Relaxed structures from a DFT study of Nb on Al's site in AlP (F-43m)

They can include metastable forms and reference structures, such as a clean host or a free molecule. Learned potentials proposed many of the starting structures, and made any amorphous part.

A periodic cell (Al26NbP27, charge +2), relaxed in r2SCAN with forces of up to 0.14 eV/Å left:
54
Lattice="-8.2175 0 8.2175 0 8.2175 8.2175 -8.2175 8.2175 0" pbc="T T T"
Al -5.426 5.432 0.046
Al -2.769 2.773 0.059
Al -5.477 2.756 2.742
Al -2.745 5.481 2.745
Al -2.787 0.061 2.786
Al -0.054 2.777 2.772
Al -8.176 5.433 2.791
Al -5.44 8.174 2.776
P -4.109 4.119 4.109
P -6.854 6.858 4.119
P -9.585 9.593 4.124
Al -5.431 0.061 5.431
Al -0.046 5.432 5.426
Al -2.772 8.169 5.446
Al -8.163 2.772 5.452
Al -2.74 2.754 5.475
Al -10.941 5.488 5.494
Al -5.475 5.482 5.47
Al -8.218 8.222 5.495
Al -5.487 10.947 5.489
P -6.849 4.132 6.848
P -12.308 9.593 6.847
P -9.584 6.858 6.851
P -4.124 6.855 6.851
P -6.85 9.592 6.85
P -9.581 12.325 6.853
Al -5.443 2.778 8.158
Al -2.792 5.431 8.169
Al -8.217 5.498 8.217
Al -10.94 8.222 8.217
Al -5.495 8.221 8.218
Al -8.217 10.944 8.217
Nb -8.203 16.361 8.229
P -9.585 4.133 9.586
P -12.314 6.858 9.582
P -6.852 6.858 9.584
P -15.066 9.619 9.579
P -9.584 9.592 9.584
P -4.128 9.593 9.587
P -12.335 12.318 9.603
P -6.855 12.327 9.582
P -9.652 15.032 9.638
Al -5.493 5.49 10.941
Al -8.216 8.222 10.941
Al -10.946 10.945 10.948
P -9.582 6.857 12.312
P -12.323 9.607 12.33
P -6.85 9.594 12.31
P -15.049 12.319 12.317
P -9.602 12.316 12.339
P -12.326 15.049 12.327
P -15.009 15.031 15.004
P -9.572 9.596 15.088
P -12.314 12.316 15.052

A periodic cell (Al26NbP27, atomic moments summing to 1.3 μB), relaxed in r2SCAN with forces of up to 0.18 eV/Å left:
54
Lattice="-8.2175 0 8.2175 0 8.2175 8.2175 -8.2175 8.2175 0" pbc="T T T"
Al -2.748 2.755 0.008
Al -5.455 5.454 0.008
Al -5.476 2.739 2.743
Al -2.759 0.011 2.759
Al -0.006 2.756 2.751
Al -8.212 5.454 2.762
P -4.109 4.116 4.109
P -6.846 6.854 4.106
P -9.586 9.594 4.109
Al -5.458 0.011 5.46
Al -2.739 2.74 5.476
Al -8.213 2.755 5.469
Al -10.951 5.479 5.484
Al -5.477 5.485 5.476
Al -0.006 5.454 5.458
Al -8.217 8.218 5.476
Al -5.48 10.954 5.482
P -6.845 4.121 6.844
P -9.585 6.856 6.85
P -4.109 6.855 6.845
P -12.323 9.594 6.848
P -6.849 9.587 6.849
P -9.588 12.325 6.847
Al -5.466 2.755 8.209
Al -8.217 5.48 8.218
Al -2.761 5.455 8.209
Al -10.958 8.218 8.218
Al -5.476 8.218 8.219
Al -8.216 10.956 8.218
Nb -8.213 16.394 8.222
P -9.59 4.122 9.591
P -12.326 6.854 9.59
P -6.85 6.855 9.586
P -15.019 9.644 9.632
P -9.585 9.588 9.586
P -4.111 9.595 9.587
P -12.33 12.324 9.593
P -6.846 12.325 9.59
P -9.653 15.003 9.651
Al -10.957 5.485 10.96
Al -5.482 5.48 10.952
Al -13.678 8.224 10.973
Al -8.216 8.219 10.961
Al -10.953 10.953 10.954
P -9.588 6.854 12.329
P -12.326 9.603 12.327
P -6.848 9.595 12.327
P -15.058 12.325 12.323
P -9.595 12.324 12.33
P -12.326 15.059 12.327
Al -10.972 8.223 13.681
P -9.631 9.641 15.023
P -14.999 15.003 15.002
P -12.321 12.323 15.06

A periodic cell (Al26NbP27, charge -2, atomic moments summing to 1.3 μB), relaxed in r2SCAN with forces of up to 0.14 eV/Å left:
54
Lattice="-8.2175 0 8.2175 0 8.2175 8.2175 -8.2175 8.2175 0" pbc="T T T"
Al -5.486 8.211 2.741
P -4.106 4.104 4.111
P -6.844 6.836 4.103
P -9.579 9.586 4.101
Al -10.951 5.477 5.484
Al -5.482 5.474 5.488
Al -8.205 8.21 5.471
Al -2.739 8.206 5.47
Al -10.959 10.925 5.478
Al -8.206 13.686 5.5
P -6.845 4.107 6.845
P -4.095 6.837 6.845
P -6.835 9.59 6.842
P -9.59 12.304 6.842
P -9.581 6.861 6.856
P -12.339 9.584 6.857
Nb -8.248 0.127 8.189
Al -8.215 5.466 8.22
Al -10.966 8.211 8.232
Al -5.463 8.21 8.211
Al -8.213 10.948 8.222
Al -13.685 10.97 8.238
Al -10.926 13.688 8.228
Al -5.507 13.688 8.215
P -9.59 4.107 9.591
P -12.34 6.84 9.591
P -6.847 6.857 9.583
P -9.593 9.59 9.6
P -4.093 9.585 9.584
P -12.317 12.346 9.594
P -6.839 12.305 9.598
P -9.572 15.023 9.589
P -14.987 9.658 9.674
Al -10.952 5.475 10.949
Al -8.22 13.687 10.938
Al -10.928 16.396 10.938
Al -8.222 8.209 10.969
Al -5.471 10.926 10.962
Al -16.418 10.971 10.974
Al -10.961 10.961 10.973
Al -13.694 13.695 10.958
P -9.589 6.834 12.333
P -12.328 9.575 12.323
P -6.851 9.587 12.335
P -15.056 12.346 12.332
P -9.592 12.353 12.321
P -12.324 15.073 12.33
Al -13.682 10.96 13.688
Al -8.224 10.978 13.67
Al -13.722 16.398 13.719
P -9.702 9.7 14.941
P -12.334 12.352 15.063
P -15.072 15.024 15.073
Al -10.977 10.978 16.425

A periodic cell (Al26NbP27, charge -2, atomic moments summing to 1.8 μB), relaxed in r2SCAN with forces of up to 0.12 eV/Å left:
54
Lattice="-8.2175 0 8.2175 0 8.2175 8.2175 -8.2175 8.2175 0" pbc="T T T"
Al -10.95 8.205 2.748
Al -5.492 8.224 2.741
Al -8.207 5.475 2.751
P -4.108 4.116 4.11
P -6.842 6.85 4.123
P -9.585 9.6 4.109
Al -5.47 5.486 5.494
Al -0.008 5.476 5.467
Al -8.211 8.223 5.48
Al -10.963 10.949 5.486
P -6.845 4.114 6.841
P -9.587 6.856 6.847
P -4.092 6.856 6.848
P -12.347 9.597 6.849
P -9.592 12.332 6.842
P -6.837 9.599 6.853
Al -10.94 2.747 8.197
Al -8.217 5.471 8.217
Al -10.973 8.218 8.218
Al -5.457 8.22 8.219
Al -13.709 10.962 8.242
Al -8.218 10.966 8.219
Al -10.952 13.693 8.228
Nb -8.225 16.407 8.217
P -9.589 4.117 9.592
P -12.341 6.856 9.588
P -6.844 6.856 9.586
P -9.597 9.6 9.582
P -4.087 9.6 9.588
P -12.333 12.328 9.586
P -6.841 12.331 9.592
P -15.016 9.64 9.656
P -9.628 14.987 9.663
Al -10.962 5.485 10.943
Al -8.223 8.222 10.955
Al -5.47 10.949 10.951
Al -16.419 10.961 10.952
Al -10.969 10.959 10.971
Al -13.696 13.682 10.959
P -9.592 6.85 12.31
P -12.326 9.581 12.329
P -6.851 9.6 12.326
P -15.07 12.326 12.327
P -9.581 12.326 12.324
P -12.326 15.066 12.329
Al -10.939 8.224 13.693
Al -5.485 8.204 13.689
Al -13.678 10.961 13.686
Al -8.237 10.963 13.698
Al -10.952 13.678 13.696
P -9.643 9.65 14.991
P -15.024 14.987 14.997
P -12.318 12.331 15.07
Al -13.699 13.696 16.429

A periodic cell (Al26NbP27, charge -1, atomic moments summing to 1.6 μB), relaxed in r2SCAN with forces of up to 0.15 eV/Å left:
54
Lattice="-8.2175 0 8.2175 0 8.2175 8.2175 -8.2175 8.2175 0" pbc="T T T"
Al -8.214 5.483 2.752
Al -5.475 8.206 2.751
P -4.108 4.113 4.109
P -6.841 6.846 4.121
P -9.586 9.591 4.113
Al -10.952 5.474 5.486
Al -5.485 5.472 5.491
Al -8.209 8.218 5.48
Al -2.747 8.207 5.462
Al -10.956 10.955 5.483
P -6.849 4.095 6.848
P -4.109 6.845 6.842
P -12.33 9.589 6.849
P -9.588 12.338 6.843
P -9.584 6.857 6.855
P -6.845 9.6 6.85
Nb -8.23 0.03 8.207
Al -13.696 5.485 8.22
Al -8.217 5.467 8.218
Al -2.74 5.482 8.223
Al -10.961 8.218 8.227
Al -5.471 8.217 8.211
Al -13.687 10.96 8.236
Al -8.215 10.971 8.22
P -9.586 4.095 9.587
P -12.324 6.848 9.593
P -6.849 6.855 9.582
P -9.587 9.599 9.588
P -4.104 9.59 9.587
P -12.322 12.33 9.591
P -6.845 12.336 9.595
P -9.623 15.013 9.641
P -14.991 9.626 9.667
Al -10.949 5.472 10.945
Al -5.479 5.476 10.953
Al -8.222 8.217 10.958
Al -16.417 10.96 10.97
Al -10.961 10.955 10.971
Al -5.477 10.954 10.954
Al -10.958 16.425 10.965
P -9.592 6.844 12.316
P -12.327 9.58 12.325
P -6.847 9.592 12.323
P -15.058 12.331 12.325
P -9.59 12.336 12.329
P -12.325 15.064 12.328
Al -8.211 5.481 13.684
Al -13.683 10.955 13.689
Al -8.231 10.963 13.679
Al -13.694 16.426 13.689
P -9.677 9.647 14.969
P -15.022 15.015 15.02
P -12.33 12.336 15.065
Al -10.971 10.965 16.419

A periodic cell (Al26NbP27, charge +1, atomic moments summing to 0.7 μB), relaxed in r2SCAN with forces of up to 0.18 eV/Å left:
54
Lattice="-8.2175 0 8.2175 0 8.2175 8.2175 -8.2175 8.2175 0" pbc="T T T"
Al -2.755 2.763 0.042
Al -5.429 5.436 0.031
Al -5.477 2.745 2.747
Al -2.77 0.034 2.771
Al -0.033 2.765 2.761
Al -8.199 5.443 2.775
Al -2.742 5.494 2.751
Al -5.461 8.201 2.755
P -4.109 4.12 4.108
P -6.859 6.863 4.106
P -9.586 9.591 4.116
Al -5.447 0.033 5.448
Al -0.02 5.446 5.443
Al -2.74 2.746 5.472
Al -8.185 2.759 5.462
Al -10.947 5.476 5.489
Al -5.476 5.493 5.465
Al -8.22 8.222 5.489
Al -2.754 8.2 5.464
Al -5.48 10.951 5.487
P -6.845 4.136 6.836
P -9.586 6.851 6.849
P -4.119 6.86 6.846
P -12.315 9.592 6.843
P -6.849 9.593 6.85
P -9.587 12.325 6.846
Al -5.458 2.769 8.174
Al -2.787 5.44 8.186
Al -8.217 5.486 8.218
Al -10.947 8.221 8.214
Al -5.487 8.222 8.22
Al -8.218 10.953 8.217
Nb -8.208 16.365 8.226
P -9.592 4.135 9.598
P -12.318 6.861 9.586
P -6.849 6.852 9.585
P -9.586 9.592 9.584
P -4.12 9.592 9.592
P -15.054 9.655 9.586
P -12.338 12.316 9.592
P -6.849 12.323 9.589
P -9.663 15.001 9.638
Al -5.487 5.479 10.947
Al -8.215 8.221 10.946
Al -10.952 10.952 10.949
P -9.578 6.862 12.327
P -12.325 9.603 12.327
P -6.849 9.59 12.319
P -15.055 12.317 12.321
P -9.595 12.314 12.335
P -12.325 15.051 12.328
P -14.989 14.999 15.015
P -9.592 9.64 15.074
P -12.312 12.312 15.063

A periodic cell (Al63NbP64, charge +2), relaxed in r2SCAN:
128
Lattice="-10.9567 0 10.9567 0 10.9567 10.9567 -10.9567 10.9567 0" pbc="T T T"
Al -5.476 5.474 0.011
Al -8.171 8.17 0.049
Al -2.779 2.778 0.053
Al -5.492 2.748 2.75
Al -8.208 5.465 2.749
Al -2.75 5.489 2.75
Al -5.468 8.206 2.75
Al -2.788 0.052 2.788
Al -0.052 2.78 2.781
Al -10.91 8.17 2.786
Al -8.178 10.909 2.779
P -4.11 4.109 4.11
P -6.847 6.846 4.11
P -9.586 9.586 4.124
P -12.327 12.327 4.128
Al -5.478 0.01 5.479
Al -8.208 2.749 5.466
Al -2.75 2.749 5.49
Al -10.947 5.474 5.482
Al -5.478 5.476 5.479
Al -0.011 5.475 5.476
Al -13.693 8.216 5.489
Al -8.208 8.206 5.489
Al -2.749 8.206 5.467
Al -5.478 10.944 5.479
Al -10.957 10.954 5.499
Al -8.22 13.689 5.489
P -6.847 4.109 6.847
P -9.59 6.849 6.849
P -4.11 6.846 6.847
P -6.85 9.589 6.848
P -15.064 12.323 6.849
P -12.323 15.064 6.849
P -12.327 9.585 6.852
P -9.588 12.324 6.852
Al -8.169 0.052 8.169
Al -5.466 2.749 8.207
Al -10.906 2.777 8.179
Al -13.693 5.484 8.221
Al -8.208 5.489 8.207
Al -2.749 5.465 8.207
Al -16.425 8.216 8.221
Al -10.955 8.219 8.222
Al -5.49 8.206 8.207
Al -0.049 8.169 8.17
Al -2.778 10.908 8.18
Al -13.693 10.956 8.221
Al -8.221 10.952 8.222
Al -10.959 13.69 8.221
Al -5.488 13.689 8.221
Al -8.22 16.421 8.221
P -9.587 4.126 9.586
P -12.327 6.85 9.587
P -6.85 6.848 9.589
P -15.062 9.585 9.587
P -9.589 9.587 9.588
P -4.126 9.586 9.585
P -17.785 12.327 9.586
P -12.326 12.325 9.587
P -6.853 12.325 9.588
P -15.065 15.065 9.59
P -9.588 15.06 9.588
P -12.327 17.787 9.586
Al -8.175 2.78 10.904
Al -5.481 5.475 10.946
Al -2.787 8.169 10.907
Al -10.957 5.497 10.957
Al -13.692 8.219 10.959
Al -8.221 8.218 10.955
Al -16.415 10.954 10.957
Al -10.957 10.955 10.957
Al -5.499 10.953 10.957
Al -13.693 13.69 10.954
Al -8.221 13.69 10.96
Al -10.957 16.414 10.957
Nb -10.951 21.868 10.962
P -12.328 4.126 12.327
P -15.065 6.848 12.324
P -9.586 6.85 12.327
P -17.789 9.586 12.328
P -12.325 9.587 12.325
P -6.852 9.585 12.327
P -20.54 12.345 12.328
P -15.062 12.325 12.326
P -9.588 12.324 12.326
P -4.129 12.327 12.327
P -17.804 15.063 12.334
P -12.326 15.06 12.326
P -6.85 15.065 12.323
P -15.07 17.797 12.334
P -9.587 17.788 12.327
P -12.368 20.516 12.362
Al -8.22 5.484 13.694
Al -10.958 8.219 13.692
Al -5.488 8.216 13.694
Al -13.693 10.951 13.693
Al -8.221 10.956 13.692
Al -16.425 13.688 13.694
Al -10.955 13.69 13.693
Al -13.693 16.421 13.694
P -12.324 6.849 15.064
P -15.065 9.589 15.065
P -9.586 9.585 15.062
P -17.805 12.33 15.066
P -12.326 12.324 15.061
P -6.85 12.323 15.065
P -20.537 15.063 15.067
P -15.066 15.063 15.066
P -9.591 15.064 15.065
P -17.804 17.801 15.066
P -12.333 17.797 15.07
P -15.07 20.534 15.071
Al -8.22 8.216 16.425
Al -10.957 10.954 16.415
Al -13.693 13.689 16.426
Al -16.435 16.431 16.436
P -12.328 9.586 17.789
P -15.064 12.33 17.806
P -9.587 12.327 17.786
P -17.804 15.063 17.805
P -12.333 15.062 17.806
P -20.537 17.798 17.801
P -15.066 17.801 17.805
P -17.8 20.534 17.8
P -12.325 12.335 20.549
P -15.065 15.062 20.537
P -17.801 17.798 20.537
P -20.506 20.516 20.504

A periodic cell (Al63NbP64, atomic moments summing to 1.3 μB), relaxed in r2SCAN with forces of up to 0.12 eV/Å left:
128
Lattice="-10.9567 0 10.9567 0 10.9567 10.9567 -10.9567 10.9567 0" pbc="T T T"
Nb -0.001 0 0
Al -2.755 2.755 0.001
Al -5.473 5.473 0.006
Al -5.479 2.739 2.739
Al -5.478 8.22 2.74
Al -0.001 2.755 2.754
Al -8.199 10.955 2.757
P -4.108 4.111 4.107
P -6.848 6.848 4.108
P -9.589 9.587 4.109
P -12.329 12.326 4.105
Al -5.479 0.005 5.478
Al -8.219 2.739 5.479
Al -2.739 2.739 5.477
Al -10.953 5.473 5.483
Al -5.478 5.477 5.478
Al -0.005 5.473 5.474
Al -8.217 8.219 5.478
Al -2.74 8.219 5.478
Al -10.96 10.956 5.477
Al -5.478 10.957 5.479
P -6.849 4.11 6.849
P -4.109 6.849 6.848
P -9.586 6.85 6.846
P -12.328 9.587 6.846
P -6.849 9.59 6.846
P -15.065 12.33 6.847
P -9.587 12.327 6.844
P -12.328 15.065 6.847
Al -5.479 2.738 8.218
Al -10.955 2.755 8.202
Al -8.22 5.48 8.217
Al -10.957 8.217 8.216
Al -5.48 8.219 8.215
Al -13.697 10.957 8.216
Al -8.217 10.959 8.217
Al -2.757 10.955 8.201
Al -10.956 13.694 8.216
Al -13.695 16.433 8.217
Al -8.216 16.434 8.217
Al -10.955 19.152 8.196
P -9.588 4.112 9.587
P -12.328 6.849 9.586
P -6.848 6.85 9.584
P -15.066 9.586 9.585
P -9.587 9.588 9.585
P -4.111 9.586 9.588
P -17.807 12.326 9.585
P -12.327 12.327 9.586
P -6.845 12.327 9.587
P -15.065 15.065 9.585
P -9.587 15.067 9.586
P -12.326 17.806 9.587
Al -8.202 2.756 10.955
Al -10.957 5.481 10.957
Al -5.483 5.473 10.95
Al -13.696 8.217 10.957
Al -8.217 8.217 10.956
Al -2.761 8.195 10.958
Al -16.435 10.956 10.954
Al -10.957 10.956 10.957
Al -5.478 10.955 10.959
Al -13.697 13.694 10.957
Al -8.217 13.694 10.956
Al -10.957 16.433 10.956
Al -8.195 19.151 10.955
P -12.326 4.111 12.326
P -9.586 6.849 12.327
P -15.066 6.85 12.328
P -17.804 9.587 12.324
P -12.327 9.588 12.327
P -6.848 9.586 12.328
P -15.069 12.327 12.326
P -9.588 12.327 12.326
P -4.108 12.326 12.328
P -17.796 15.074 12.329
P -12.327 15.066 12.327
P -6.849 15.065 12.328
P -15.081 17.788 12.325
P -9.588 17.805 12.325
P -20.497 12.371 12.372
P -12.372 20.493 12.372
Al -13.695 5.48 13.695
Al -8.217 5.478 13.697
Al -10.957 8.217 13.697
Al -13.696 10.958 13.697
Al -8.217 10.957 13.697
Al -16.436 13.695 13.698
Al -10.958 13.694 13.697
Al -13.697 16.434 13.697
Al -8.219 16.433 13.696
Al -16.436 19.17 13.696
Al -10.958 19.151 13.717
Al -13.715 21.909 13.714
P -12.329 6.85 15.067
P -15.066 9.59 15.066
P -9.585 9.586 15.066
P -17.797 12.326 15.074
P -12.327 12.327 15.069
P -6.849 12.33 15.066
P -20.541 15.073 15.074
P -15.066 15.066 15.064
P -9.587 15.065 15.065
P -17.804 17.804 15.066
P -12.326 17.789 15.08
P -15.079 20.54 15.078
Al -10.954 10.955 16.436
Al -19.172 13.695 16.434
Al -13.699 13.696 16.436
Al -16.435 16.433 16.435
Al -19.174 19.17 16.434
Al -13.696 19.17 16.436
P -12.325 9.587 17.804
P -15.073 12.327 17.797
P -9.585 12.326 17.806
P -17.805 15.066 17.805
P -12.329 15.072 17.797
P -20.544 17.789 17.79
P -15.066 17.805 17.805
P -17.792 20.54 17.791
Al -16.434 13.695 19.172
Al -13.697 16.434 19.173
Al -16.435 19.17 19.175
Al -19.156 21.909 19.156
P -12.372 12.373 20.498
P -15.073 15.073 20.541
P -17.79 17.788 20.545
P -20.498 20.493 20.499

A periodic cell (Al63NbP64, charge -1, atomic moments summing to 1.5 μB), relaxed in r2SCAN:
128
Lattice="-10.9567 0 10.9567 0 10.9567 10.9567 -10.9567 10.9567 0" pbc="T T T"
Al -2.738 5.468 2.735
Al -10.956 8.222 2.75
Al -8.207 10.945 2.757
Al -10.947 13.705 2.757
P -4.108 4.105 4.108
P -6.848 6.845 4.109
P -9.583 9.584 4.121
P -12.329 12.328 4.114
Al -5.478 5.472 5.478
Al -8.219 8.215 5.484
Al -10.955 10.952 5.478
Al -13.694 13.695 5.483
Al -10.949 16.43 5.48
P -6.848 4.105 6.848
P -9.589 6.84 6.849
P -4.108 6.844 6.848
P -12.327 9.586 6.849
P -6.844 9.586 6.847
P -15.069 12.324 6.847
P -9.588 12.326 6.848
P -12.325 15.069 6.848
Al -8.22 5.468 8.22
Al -16.435 8.214 8.22
Al -10.957 8.213 8.216
Al -5.479 8.216 8.22
Al -2.758 10.948 8.192
Al -13.7 10.951 8.216
Al -8.215 10.954 8.215
Al -16.435 13.694 8.221
Al -10.954 13.7 8.218
Al -13.69 16.436 8.223
Al -8.216 16.434 8.218
P -9.586 4.099 9.583
P -12.325 6.843 9.589
P -6.847 6.841 9.588
P -15.067 9.587 9.589
P -9.587 9.585 9.586
P -4.112 9.586 9.582
P -17.807 12.326 9.584
P -12.327 12.326 9.587
P -6.846 12.326 9.588
P -15.066 15.068 9.587
P -9.589 15.069 9.59
P -12.325 17.814 9.586
Nb -10.966 0.029 10.949
Al -5.482 16.433 10.949
Al -10.957 5.461 10.956
Al -19.173 8.224 10.955
Al -13.699 8.214 10.957
Al -8.216 8.213 10.956
Al -2.746 8.221 10.964
Al -16.441 10.953 10.958
Al -10.956 10.954 10.957
Al -5.471 10.953 10.955
Al -19.163 13.703 10.968
Al -13.697 13.699 10.959
Al -8.217 13.7 10.955
Al -16.432 16.43 10.964
Al -10.956 16.444 10.957
P -12.329 4.098 12.329
P -15.066 6.841 12.324
P -9.589 6.841 12.322
P -17.8 9.586 12.33
P -12.327 9.586 12.326
P -6.846 9.586 12.322
P -15.067 12.326 12.324
P -9.586 12.326 12.327
P -4.108 12.327 12.328
P -17.795 15.071 12.331
P -12.325 15.069 12.323
P -6.847 15.068 12.325
P -15.071 17.797 12.326
P -9.588 17.812 12.327
P -20.478 12.364 12.4
P -12.366 20.505 12.379
Al -16.433 8.216 13.692
Al -10.956 8.212 13.695
Al -5.477 8.215 13.694
Al -13.7 10.954 13.697
Al -8.214 10.951 13.696
Al -16.435 13.693 13.702
Al -10.958 13.7 13.694
Al -5.478 13.695 13.692
Al -19.173 16.431 13.696
Al -13.695 16.433 13.697
Al -8.224 16.436 13.689
Al -13.708 21.902 13.711
P -12.325 6.84 15.064
P -15.069 9.586 15.066
P -9.588 9.585 15.063
P -17.793 12.323 15.078
P -12.326 12.326 15.064
P -6.845 12.324 15.066
P -20.539 15.074 15.075
P -15.065 15.067 15.064
P -9.589 15.069 15.064
P -17.804 17.803 15.065
P -12.326 17.797 15.071
P -15.075 20.538 15.074
Al -13.696 8.214 16.43
Al -8.218 8.215 16.435
Al -16.436 10.96 16.434
Al -10.957 10.952 16.435
Al -19.169 13.694 16.435
Al -13.701 13.696 16.435
Al -8.22 13.696 16.431
Al -16.434 16.431 16.436
Al -10.964 16.433 16.432
Al -13.696 19.171 16.435
Al -16.435 21.904 16.435
P -12.331 9.584 17.793
P -15.081 12.326 17.789
P -9.585 12.328 17.797
P -17.806 15.068 17.805
P -12.331 15.077 17.792
P -20.543 17.795 17.798
P -15.066 17.804 17.805
P -17.795 20.538 17.796
Al -10.963 13.709 19.149
Al -10.951 8.22 19.16
Al -16.435 13.695 19.167
Al -13.699 16.431 19.172
Al -19.165 21.903 19.157
P -12.405 12.382 20.456
P -15.078 15.074 20.539
P -17.801 17.799 20.546
P -20.501 20.506 20.495
Al -13.715 13.708 21.903

A periodic cell (Al63NbP64, charge +1, atomic moments summing to 0.7 μB), relaxed in r2SCAN:
128
Lattice="-10.9567 0 10.9567 0 10.9567 10.9567 -10.9567 10.9567 0" pbc="T T T"
Al -2.773 2.775 0.03
Al -5.477 5.476 0.016
Al -8.174 8.174 0.028
Al -8.211 5.47 2.749
Al -2.744 5.49 2.75
Al -5.473 8.216 2.747
Al -2.766 0.023 2.765
Al -5.484 2.741 2.751
Al -0.025 2.773 2.77
Al -10.935 8.181 2.772
Al -8.198 10.934 2.758
P -4.11 4.112 4.11
P -6.848 6.851 4.11
P -9.593 9.593 4.112
P -12.324 12.324 4.114
Al -5.478 0.003 5.479
Al -8.211 2.741 5.477
Al -2.746 2.741 5.48
Al -10.946 5.476 5.477
Al -5.479 5.481 5.478
Al -0.01 5.477 5.481
Al -13.694 8.213 5.485
Al -8.215 8.217 5.48
Al -2.742 8.217 5.477
Al -5.478 10.946 5.479
Al -10.958 10.957 5.493
Al -8.22 13.693 5.481
P -6.848 4.112 6.846
P -9.589 6.855 6.846
P -4.11 6.852 6.846
P -12.328 9.586 6.849
P -6.854 9.589 6.849
P -15.064 12.325 6.846
P -12.33 15.061 6.847
P -9.587 12.329 6.85
Al -8.19 0.023 8.193
Al -5.473 2.742 8.207
Al -10.932 2.77 8.189
Al -13.694 5.481 8.222
Al -8.213 5.49 8.207
Al -2.746 5.471 8.208
Al -16.425 8.211 8.221
Al -10.956 8.22 8.22
Al -5.485 8.216 8.209
Al -0.022 8.182 8.186
Al -2.758 10.934 8.2
Al -13.695 10.958 8.218
Al -8.222 10.956 8.22
Al -10.96 13.694 8.219
Al -5.481 13.694 8.224
Al -8.215 16.421 8.22
P -9.585 4.125 9.582
P -12.327 6.851 9.587
P -6.851 6.854 9.585
P -15.063 9.586 9.586
P -9.589 9.589 9.588
P -4.119 9.59 9.587
P -17.795 12.326 9.586
P -12.327 12.326 9.586
P -6.852 12.328 9.587
P -15.066 15.062 9.582
P -9.586 15.06 9.587
P -12.328 17.791 9.585
Al -8.182 2.778 10.927
Al -5.479 5.477 10.941
Al -2.782 8.176 10.929
Al -10.957 5.491 10.957
Al -13.693 8.22 10.958
Al -8.221 8.22 10.955
Al -16.419 10.957 10.956
Al -10.957 10.957 10.957
Al -5.494 10.957 10.958
Al -13.695 13.694 10.952
Al -8.22 13.693 10.961
Al -10.957 16.418 10.957
Nb -10.954 21.888 10.96
P -12.329 4.125 12.331
P -15.063 6.854 12.329
P -9.587 6.851 12.327
P -17.795 9.591 12.326
P -12.325 9.589 12.326
P -6.851 9.586 12.328
P -15.062 12.329 12.326
P -9.588 12.325 12.327
P -4.12 12.325 12.328
P -20.523 12.383 12.334
P -17.795 15.077 12.327
P -12.328 15.06 12.327
P -6.849 15.061 12.332
P -15.077 17.79 12.33
P -9.587 17.79 12.328
P -12.372 20.486 12.353
Al -8.219 5.483 13.692
Al -10.958 8.22 13.694
Al -5.488 8.212 13.693
Al -13.692 10.956 13.693
Al -8.22 10.957 13.695
Al -16.431 13.695 13.69
Al -10.954 13.693 13.694
Al -13.698 16.421 13.694
P -12.325 6.855 15.068
P -15.061 9.589 15.064
P -9.586 9.586 15.064
P -17.804 12.329 15.063
P -12.327 12.329 15.063
P -6.85 12.324 15.068
P -20.54 15.075 15.073
P -15.067 15.059 15.068
P -9.584 15.06 15.067
P -17.805 17.8 15.067
P -12.334 17.792 15.071
P -15.069 20.533 15.067
Al -8.219 8.214 16.429
Al -10.956 10.957 16.421
Al -13.693 13.693 16.434
Al -16.435 16.429 16.435
P -12.322 9.592 17.801
P -15.066 12.328 17.807
P -9.59 12.323 17.799
P -17.802 15.059 17.803
P -12.329 15.073 17.799
P -20.536 17.793 17.8
P -15.065 17.799 17.804
P -17.801 20.533 17.804
P -12.345 12.378 20.54
P -15.074 15.075 20.545
P -17.792 17.789 20.54
P -20.498 20.485 20.518

A periodic cell (Al26NbP27, charge +2), relaxed in HSE06:
54
Lattice="-8.2175 0 8.2175 0 8.2175 8.2175 -8.2175 8.2175 0" pbc="T T T"
Al -5.428 5.435 0.048
Al -2.766 2.771 0.059
Al -5.478 2.753 2.742
Al -2.746 5.48 2.746
Al -2.787 0.068 2.786
Al -0.055 2.776 2.769
Al -8.174 5.435 2.789
Al -5.446 8.18 2.771
P -4.109 4.115 4.109
P -6.851 6.859 4.117
P -9.582 9.592 4.126
Al -5.43 0.068 5.431
Al -0.048 5.434 5.428
Al -8.163 2.77 5.454
Al -2.739 2.752 5.475
Al -10.942 5.489 5.493
Al -5.473 5.481 5.47
Al -8.217 8.219 5.495
Al -2.766 8.177 5.452
Al -5.488 10.945 5.49
P -6.85 4.134 6.848
P -4.122 6.859 6.849
P -9.585 6.856 6.85
P -12.306 9.593 6.851
P -6.851 9.59 6.85
P -9.58 12.323 6.853
Al -5.446 2.776 8.158
Al -2.79 5.434 8.165
Al -8.217 5.498 8.218
Al -10.939 8.219 8.218
Al -5.496 8.219 8.217
Al -8.217 10.943 8.218
Nb -8.203 16.347 8.232
P -9.586 4.134 9.586
P -12.315 6.859 9.585
P -6.85 6.856 9.585
P -15.082 9.611 9.564
P -9.584 9.59 9.584
P -4.13 9.593 9.584
P -12.334 12.32 9.601
P -6.856 12.325 9.581
P -9.648 15.041 9.633
Al -5.491 5.49 10.943
Al -8.218 8.219 10.94
Al -10.945 10.945 10.947
P -9.585 6.858 12.315
P -12.323 9.606 12.329
P -6.853 9.593 12.308
P -15.05 12.319 12.318
P -9.601 12.317 12.338
P -12.326 15.053 12.327
P -15.014 15.041 15.009
P -9.555 9.587 15.105
P -12.315 12.318 15.053
